DFT results

CdSiTe3 (space group C2/m); HSE06; computed bandgap 1.16 eV
BiRbS2 (space group R-3m); HSE06+D3; computed bandgap 2.10 eV [observed: band gap = 1.36 eV (300 K, thermal gap)]
NaNiMnO4 (space group P21/m); r2SCAN+U (remark: the magnetic order is undecided); net magnetic moment μ 0.57 μB/atom
MnMg2H7 (space group Pmn21); r2SCAN; ρ 2.52 g/cm3; energy relative to competing phases -8 meV atom⁻¹; E_coh per atom 2.52 eV per atom
BaAgSeF (space group P4/nmm); r2SCAN; net magnetic moment μ 0.00 μB/atom
PuCs2O2Cl4 (space group C2/m); r2SCAN+rVV10 (remark: the magnetic order is undecided); maximum magnetic moment on an individual atom 1.63 Bohr magnetons; magnetic polarization J 0.09 T; E(lowest non-FM order) − E(FM) 0.0 meV per magnetic atom
matlockite-type BiOBr; HSE06; computed bandgap 3.14 eV [observed: band gap = 2.8 eV (matlockite (PbFCl type), approximate)]
La4N3F3 (space group Pmma); r2SCAN; volume 16.6 A^3/atom
Cr2CsNS2 (space group Pmm2); PBE; E(lowest non-FM order) − E(FM) -125 meV per magnetic atom
CsB3O5 (space group Fdd2); r2SCAN; net magnetic moment μ 0.00 μB/atom
NiCsCl3 (space group P63/mmc); HSE06; computed bandgap 4.53 eV [observed: optical gap = 3.51 eV (powder, diffuse reflectance)]
CsVMoO6 (space group Imma); r2SCAN; volume 14.2 A^3/atom